Compound & Symmetry & System & Theory & Remark & Result & measured \\
\hline
TaSb$_2$ & C2/m, monoclinic & - & r2SCAN meta-GGA & - & width of the hyperbolic range of photon energy 0.00 eV; chroma C* 2; lightness L* 75; redness a* 1; yellowness b* -1; least plasma energy over polarisations 1.29 eV & - \\
Na5Ca2 & R-3m & (10-17) surface & DFT (PBEsol) & - & work function 2.9 eV & - \\
KCu4As2 & R-3m & (0001) surface & r²SCAN+rVV10 & - & work function 1.6 eV & - \\
GaFeMnO$_4$ & Imma, orthorhombic & - & r²SCAN+U & without LO-TO splitting & highest zone-center phonon 666 cm-1 & - \\
Gd$_4$O$_4$Se$_3$ & Amm2, orthorhombic & - & HSE06 with independent particles, at long wavelengths & - & long-wave birefringence by independent particles on HSE06's bands 1.091; long-wave refractive index by independent particles on HSE06's bands 2.64 & - \\
Ga$_2$Ir$_2$Ca & Fddd, orthorhombic & - & r2SCAN meta-GGA & - & calculated band gap 0.0 eV & - \\
orthorhombic perovskite ZrSrO$_3$ & Pnma, orthorhombic & - & r2SCAN meta-GGA & without LO-TO splitting & highest zone-center phonon 787 cm-1 & - \\
(1 0 7) PdHf$_2$ surface & I4/mmm, tetragonal & - & r2SCAN meta-GGA & - & work function 3.8 eV & - \\
SnGaCa & P6$_3$/mmc, hexagonal & - & r2SCAN meta-GGA & - & density 4.95 g/cm³; energy above competing phases -21 meV/atom; cohesive energy 3.32 eV/atom; states at Fermi level 0.10 per eV per atom & - \\
TiMoB2 & Amm2 & - & phonons alone in r²SCAN, at 300 K & - & mean free path of electrons at 300 K 20.1 nm; phonon-limited resistivity at 300 K 13.63 μΩ cm & - \\
SrSiO$_3$ & P$\bar{1}$, triclinic & - & PBE0 & - & volume 14 Å³/atom & SrSiO3 (C2/c): volume 14.92 Å³/atom (293 K, diffraction) \\
Zr$_3$La$_5$N$_8$ & R$\bar{3}$m, rhombohedral & - & r2SCAN meta-GGA & - & shear modulus 100 GPa; Young's modulus 252 GPa & - \\